Simulation summary

Ni8MnY3 (space group R-3m, rhombohedral) by r2SCAN -> maximum on-site magnetic moment 3.46 μB, spontaneous magnetization 0.35 T, modulus of the electron spin polarization P(E_F) 57 %, energy change from FM to the most stable non-FM ordering 31 meV per magnetic atom
V3O5 (space group Cmc21) by r²SCAN+U -> maximum on-site magnetic moment 1.43 μB, spontaneous magnetization 0.65 T, energy change from FM to the most stable non-FM ordering 9 meV per magnetic atom; vs experiment: V3O5 (P2/c): ordered moment 0.67 μB (for V, 1.5 K, neutron powder diffraction)
InGd3Si (space group Cmmm, orthorhombic) by r2SCAN -> maximum on-site magnetic moment 7.55 μB, spontaneous magnetization 2.07 T, modulus of the electron spin polarization P(E_F) 24 %, energy change from FM to the most stable non-FM ordering 61 meV per magnetic atom
CoNiTlSe2 (space group P4/nmm, tetragonal) by r2SCAN -> maximum on-site magnetic moment 2.12 μB, spontaneous magnetization 0.15 T, modulus of the electron spin polarization P(E_F) 7 %
Al5FeGd3 (space group P-3m1, trigonal) by r2SCAN -> maximum on-site magnetic moment 7.38 μB, spontaneous magnetization 1.31 T, modulus of the electron spin polarization P(E_F) 24 %, energy change from FM to the most stable non-FM ordering -44 meV per magnetic atom
UAsN (space group I4/mmm, tetragonal) by r²SCAN+rVV10 -> maximum on-site magnetic moment 1.37 μB, spontaneous magnetization 0.00 T, modulus of the electron spin polarization P(E_F) 0.0 %, energy change from FM to the most stable non-FM ordering -6 meV per magnetic atom
NiTeO4 (space group P21/c) by r2SCAN -> maximum on-site magnetic moment 1.64 μB, spontaneous magnetization 0.00 T, energy change from FM to the most stable non-FM ordering -31 meV per magnetic atom
Lu2MnPd2 (space group P4/mbm) by r2SCAN -> maximum on-site magnetic moment 4.22 μB, spontaneous magnetization 0.00 T, modulus of the electron spin polarization P(E_F) 0.0 %, energy change from FM to the most stable non-FM ordering -87.7 meV per magnetic atom
Ni3LiO4 (space group I4/mmm, tetragonal) by r2SCAN -> maximum on-site magnetic moment 1.56 μB, spontaneous magnetization 0.00 T, modulus of the electron spin polarization P(E_F) 0.0 %
Fe4ScAs2 (space group P4_2/mnm, tetragonal) by r2SCAN -> maximum on-site magnetic moment 2.76 μB, spontaneous magnetization 1.20 T, modulus of the electron spin polarization P(E_F) 63 %, energy change from FM to the most stable non-FM ordering 60.6 meV per magnetic atom
VCr4MnS8 (space group P2/m, monoclinic) by HSE06 -> maximum on-site magnetic moment 4.38 μB, spontaneous magnetization 0.00 T
MgFe4Ge2 (space group P42/mnm) by PBE -> maximum on-site magnetic moment 1.95 μB, spontaneous magnetization 0.00 T, modulus of the electron spin polarization P(E_F) 0.0 %, energy change from FM to the most stable non-FM ordering -18 meV per magnetic atom
LaMo4P12 (space group Im-3) by PBE -> maximum on-site magnetic moment 0.86 μB, spontaneous magnetization 0.00 T, modulus of the electron spin polarization P(E_F) 0.0 %, energy change from FM to the most stable non-FM ordering -8 meV per magnetic atom
Cs2FeO5P (space group Cc, monoclinic) by r²SCAN+U -> maximum on-site magnetic moment 3.69 μB, spontaneous magnetization 0.00 T, energy change from FM to the most stable non-FM ordering -192 meV per magnetic atom
β-ReCl4 (space group P2/c) by r2SCAN -> maximum on-site magnetic moment 1.29 μB, spontaneous magnetization 0.00 T, energy change from FM to the most stable non-FM ordering -57 meV per magnetic atom
TiTl2Cl5 (space group Cmmm, orthorhombic) by r2SCAN -> maximum on-site magnetic moment 0.77 μB, spontaneous magnetization 0.05 T, modulus of the electron spin polarization P(E_F) 71 %, energy change from FM to the most stable non-FM ordering 0.0 meV per magnetic atom
V3CrO4 (space group Fmm2, orthorhombic) by r²SCAN+rVV10 (remark: the magnetic order is undecided) -> maximum on-site magnetic moment 2.98 μB, spontaneous magnetization 0.00 T, energy change from FM to the most stable non-FM ordering -381 meV per magnetic atom
RaLa2CoO5 (space group Immm) by r²SCAN+U -> maximum on-site magnetic moment 2.50 μB, spontaneous magnetization 0.00 T, energy change from FM to the most stable non-FM ordering -43 meV per magnetic atom
perovskite yttrium manganite by r²SCAN+U -> maximum on-site magnetic moment 3.35 μB, spontaneous magnetization 0.82 T, energy change from FM to the most stable non-FM ordering 2.6 meV per magnetic atom; vs experiment: ordered moment 3.89 μB (for Mn, the amplitude of a sinusoidal modulation, at 1.7 K, by neutron diffraction, on a polycrystal); YMnO3 (hexagonal, P63cm): saturation moment per atom 0.04 μB (in a saturating field, average per Mn over oxygen-deficient strained film on Al2O3 with coexisting ferromagnetic and antiferromagnetic regions, SQUID magnetometry)
CuCsF4 (space group P4/mbm, tetragonal) by r2SCAN -> maximum on-site magnetic moment 1.06 μB, spontaneous magnetization 0.00 T, energy change from FM to the most stable non-FM ordering -268.9 meV per magnetic atom
RbFeSiO4 (space group Cm) by PBE -> maximum on-site magnetic moment 3.59 μB, spontaneous magnetization 0.00 T, energy change from FM to the most stable non-FM ordering -36.5 meV per magnetic atom
RuCsSiO5 (space group P4/nmm, tetragonal) by r2SCAN -> maximum on-site magnetic moment 1.27 μB, spontaneous magnetization 0.00 T, energy change from FM to the most stable non-FM ordering -20 meV per magnetic atom
BiMn3Na3P2 (space group P4/nmm, tetragonal) by r²SCAN+rVV10 -> maximum on-site magnetic moment 4.07 μB, spontaneous magnetization 0.00 T, energy change from FM to the most stable non-FM ordering -446 meV per magnetic atom
FeTi4(PO4)6 (space group R-3) by r²SCAN+U (remark: the magnetic order is undecided) -> maximum on-site magnetic moment 3.56 μB, spontaneous magnetization 0.11 T
CuLi2SiO4 (space group I-42m, tetragonal) by r2SCAN -> maximum on-site magnetic moment 0.66 μB, spontaneous magnetization 0.00 T, energy change from FM to the most stable non-FM ordering -3.9 meV per magnetic atom
MoGaGdO6 (space group P2_1, monoclinic) by r2SCAN -> maximum on-site magnetic moment 6.85 μB, spontaneous magnetization 0.00 T, energy change from FM to the most stable non-FM ordering -1 meV per magnetic atom
Sn2AlTi5 (space group I4/mcm, tetragonal) by r2SCAN (remark: the magnetic order is undecided) -> maximum on-site magnetic moment 0.59 μB, spontaneous magnetization 0.00 T, modulus of the electron spin polarization P(E_F) 0.0 %
MnO(SO4)·H2O (space group C2/m, monoclinic) by r2SCAN -> maximum on-site magnetic moment 2.03 μB, spontaneous magnetization 0.00 T, energy change from FM to the most stable non-FM ordering -297 meV per magnetic atom
MnCa3O4 (space group C2/m, monoclinic) by r²SCAN+U -> maximum on-site magnetic moment 4.30 μB, spontaneous magnetization 0.00 T, energy change from FM to the most stable non-FM ordering -13 meV per magnetic atom
Mn4BeS5 (space group P3m1, trigonal) by r2SCAN -> maximum on-site magnetic moment 4.09 μB, spontaneous magnetization 0.00 T, energy change from FM to the most stable non-FM ordering -203 meV per magnetic atom
MgCu2O4 (space group C2/m, monoclinic) by r²SCAN+rVV10 -> maximum on-site magnetic moment 1.00 μB, spontaneous magnetization 0.00 T, energy change from FM to the most stable non-FM ordering -10.4 meV per magnetic atom
Fe2Mn7O10 (space group P2, monoclinic) by r²SCAN+U (remark: the magnetic order is undecided) -> maximum on-site magnetic moment 4.03 μB, spontaneous magnetization 0.23 T, energy change from FM to the most stable non-FM ordering -201.4 meV per magnetic atom